First-principles data

LaLuO₃ (space group #156) | GGA-PBEsol | ε_s 21.2 [experiment: LaLuO3 (perovskite, Pnma): static permittivity 22 (single crystal)]
MgZn₂O₃ (space group #156) | GGA-PBEsol (remark: doubtful) | ε_s 8.4
spinel Y₂CdS₄ | r²SCAN | ε_s 13.0
S (space group #154), at 3 GPa | PBE+D3(BJ) | ε_s 9.4 [experiment: S (phase not stated) at ambient pressure: static permittivity 3.95 (freshly cast, at 400 MHz)]
Sn₃MgO₄ (space group #38), -0.8% biaxial strain in the (001) plane | PBE+D3(BJ) | ε_s 14.7
SiGeO4 (space group Cmmm), +3% uniaxial strain along [001] | GGA-PBE | ε_s 13.4
Ti2N2O (space group Cmc21) | GGA-PBEsol | ε_s 11.7
YScAlN₃ (space group #156) | GGA-PBE | ε_s 44.7
Li₂TaNbS₆ (space group #146), +2% biaxial strain in the (0001) plane | GGA-PBE (remark: doubtful) | ε_s 77.1
TiSiO₄ (space group #216) | GGA-PBEsol | ε_s 4.9 [experiment: Ti0.5Si0.5O2 (alloy): static permittivity 23 (sol-gel film calcined at 600 C, 0.5 kHz to 13 MHz, approximate)]
Ge2SSe3 (space group C2) | r²SCAN | ε_s 9.0
zinc-blende BP | LDA | ε_s 9.3 [experiment: static permittivity 11]